rutile-type zirconia, (100) slab, thickness t = 4.9 Å by PBE => γ_surf 0.97 J m-2 [experimental value: ZrO2 (monoclinic, P21/c): mean surface energy = 3.4 J/m² (surface enthalpy, anhydrous surface, averaged over facets, calorimetry on nanoparticles)]
boron phosphide, (110)-cut slab, ca. 10 Å thick by PBE => E_vac − E_CBM 4.85 eV
CuAu-ordered Ga2PAs in P-4m2, neutral Ga-on-As antisite, 32-atom cell by rSCAN (remark: doubtful: the moment doesn't fit the electron count, so bands are partly filled on this k-mesh) => net spin magnetic moment per cell 0.889 μB, largest local spin magnetic moment μ_spin 0.113 μB
Mn2ZnS3 in Immm, (001) slab, thickness t = 21.4 Å by LDA (remark: not the ground state) => vacuum work function 3.91 eV
NbVO5 in Cm, neutral O vacancy (next to 1 Nb and 2 V), 28-atom cell, from the pure elements by r²SCAN+rVV10 => formation energy E_f 2.51 eV
GaAl3O6 in R3, Ge dopant on an Al site (Ge(Al)) (site 2 of 3), site fraction 1/12 by PBE => calculated widest band gap in the vicinity of the Fermi level 3.082 eV, calculated electronic gap between occupied and empty levels 0.000 eV [experimental value: GaAl3O6 (alloy, R-3c): band gap = 7.88 eV (film, XPS energy-loss onset)]
TiAl2 in Cmmm by PBEsol => a 3.903 Å, b 12.06 Å, cell parameter along the c axis 3.972 Å [experimental value: a = 3.959, b = 12.094 Å (diffraction, on the paper's own axes)]
ZnCoBr4, isolated sheet by r²SCAN => largest local spin magnetic moment μ_spin 2.592 μB
LiC6 in P6/mmm, (10-10) slab, thickness t = 14.9 Å by PBE => near-Fermi-level density of states (DOS, window half-width ≈ 0.2 eV) 0.255 states/eV per atom
WMo2 in Fmmm, (001) slab, thickness t = 13.5 Å by PBE => vacuum work function 4.50 eV
Mg2ClBr3 in P2/m, isolated sheet, 2-layer slab by PBE+D3(BJ) => calculated band gap 4.76 eV
Si3GeSn2 in Cm by PBE => minimum interatomic distance excluding H atoms 2.370 Å